Simulation summary

Q: What does r²SCAN+U give for FeLa2NiO6 [C2/m, No. 12]?
A: The volume is 11.8 Å³ per atom.

Task: estimate the DFT-r2SCAN result for CuNaNpSe3 [Cmcm, No. 63].
Answer: volume 24.3 Å³ per atom

Q: What does r²SCAN+rVV10 give for Ba4SbP [P4/mmm]?
A: The volume is 41.2 Å³ per atom.

Q: What does r²SCAN+U give for CuF6HgLi2 [P2_1/c, No. 14]?
A: The volume is 11.5 Å³ per atom.

Task: estimate the DFT-r2SCAN result for CaLaRh2Al4 [Amm2].
Answer: volume 20.1 Å³ per atom

Q: What does DFT-r2SCAN give for ScHfFeCo [F-43m]?
A: The volume is 15.4 Å³ per atom.

Q: What does DFT-r2SCAN give for Al2Au5Cu2 [P1, No. 1]?
A: The volume is 15.6 Å³ per atom.

Q: What does DFT-r2SCAN give for BaCdCu2F8 [I422, No. 97]?
A: The volume is 14.1 Å³ per atom.

Task: estimate the DFT-r2SCAN result for B3Ba3F5O9Sr4 [P6_3mc, No. 186].
Answer: volume 14.7 Å³ per atom
Experimentally, it has a volume of 14.86 Å³/atom (293 K, diffraction).

Task: estimate the DFT-r2SCAN result for Nb9Ta7 [Pm-3m, No. 221].
Answer: volume 18.1 Å³ per atom

Q: What does r²SCAN+rVV10 give for C14H10ClN3S2 [P21]?
A: The volume is 11.1 Å³ per atom.

Task: estimate the DFT-r2SCAN result for CuRu3Y2 [R-3m, No. 166].
Answer: volume 17.3 Å³ per atom

Q: What does r²SCAN+rVV10 give for P4S3I2 [I-42d]?
A: The volume is 28.6 Å³ per atom.
Experimentally, P4S3I2 (P-1) has a volume of 28.89 Å³/atom (180 K, diffraction).

Q: What does DFT-r2SCAN give for Ca2Cu4Ge3Mg [P-4m2, No. 115]?
A: The volume is 17.6 Å³ per atom.

Q: What does DFT-r2SCAN give for BaMgAu5Si2 [P4/mmm]?
A: The volume is 22.5 Å³ per atom.

Task: estimate the r²SCAN+rVV10 result for Au4FrP2Rb [I-4m2, No. 119].
Answer: volume 32.3 Å³ per atom

Task: estimate the DFT-r2SCAN result for TiTa2Nb [P4/mmm].
Answer: volume 17.8 Å³ per atom

Task: estimate the DFT-r2SCAN result for Ni3RhY4 [Pmm2, No. 25].
Answer: volume 20.4 Å³ per atom

Task: estimate the DFT-r2SCAN result for Co2Ir5Ru2 [P-1, No. 2].
Answer: volume 13.4 Å³ per atom

Q: What does r²SCAN+rVV10 give for C4H6N4O2 [Cmcm, No. 63]?
A: The volume is 8.5 Å³ per atom.
As measured, it has a volume of 9.20 Å³/atom (299 K, diffraction).

Q: What does DFT-r2SCAN give for SrGa3Al4 [P4/mmm]?
A: The volume is 20.1 Å³ per atom.

Q: What does DFT-r2SCAN give for Ca2InAl [Amm2]?
A: The volume is 28.7 Å³ per atom.

Task: estimate the r²SCAN+rVV10 result for Ba2OSe3Zr [Immm, No. 71].
Answer: volume 26.6 Å³ per atom

Q: What does DFT-r2SCAN give for RuSc2Si2 [P4/mbm, No. 127]?
A: The volume is 16.5 Å³ per atom.